compound & space group & system & functional & cell volume per atom [Å³ per atom] & experimental value \\
\hline
delafossite PtCoO2 & - & - & vdW-DF2 & 11.4 & - \\
LuNi4Au & F-43m & - & HSE06 & 13.5 & - \\
MoCoRh5Ga & #47 & - & PET-OMat-S (machine-learned potential) & 13.8 & - \\
Zn3Se2Te & #156 & - & PBEsol+D3 & 24.2 & - \\
HfNbPd & #129 & - & r2SCAN & 18.1 & - \\
SrAl2Te4 & #97 & -1.5% (001) biaxial strain & r2SCAN & 33.1 & - \\
Cu3Au-type TiIr3 & - & -1% (001) biaxial strain & PBEsol & 14.0 & unstrained TiIr3 (Pm-3m): volume = 14.36 Å³/atom (diffraction) \\
ordered Sc0.25Ga0.25Al0.5N & #25 & +1% (001) biaxial strain & PBEsol & 11.7 & - \\
BaCd2AuZn & I4mm & - & PET-MAD-S 1.6 (machine-learned potential) & 25.2 & - \\
Li3H3I2ClBr3 & #8 & +1% (001) biaxial strain & AM05 & 27.0 & - \\
PbO2 (lead(IV) oxide) & #141 & - & PBEsol & 16.1 & PbO2 (P42/mnm): volume = 13.88 Å³/atom (diffraction) \\
Mg4TaO5 & #87 & - & PBEsol & 9.9 & - \\
langasite-type Ca3Al3Si2TaO14 & - & - & PBEsol & 11.8 & - \\
AgBO2 (silver metaborate) & #12 & - & PBEsol & 12.3 & - \\
ordered LaAs0.5Sb0.5 & #123 & - & TM & 31.6 & - \\
Mg4ZrAg & P4/mmm & - & r2SCAN & 20.7 & - \\